Computed values

crystal; space group; system; theory; remark; mean atomic volume [Å³ per atom]; lab value
corundum vanadium sesquioxide; No. 167; +1% biaxial strain in the (11-20) plane; r²SCAN; doubtful; 10.1; unstrained V2O3 (R-3c): volume = 9.91 Å³/atom (diffraction)
LaBaTe2; No. 123; -; LAK; -; 40.3; -
FeVO3; No. 161; -; GGA-PBEsol; doubtful; 9.6; -
Ti3W5; No. 6; -; EAM (force field); -; 17.1; -
Cd4Mg2Se5Te; P3m1; at 0.5 GPa; GGA-PBEsol; -; 28.2; -
cadmium oxide; No. 223; -; DFT-LDA; -; 19.2; CdO (Fm-3m): volume = 12.94 Å³/atom (diffraction)
YSc2AlN4; R-3m; +0.8% biaxial strain in the (10-10) plane; PET-OMat-S (machine-learned potential); -; 11.7; -
rutile titanium dioxide; -; at 2.5 GPa; GGA-PBEsol; -; 10.2; TiO2 (P42/mnm) at ambient pressure: volume = 10.39 Å³/atom (diffraction)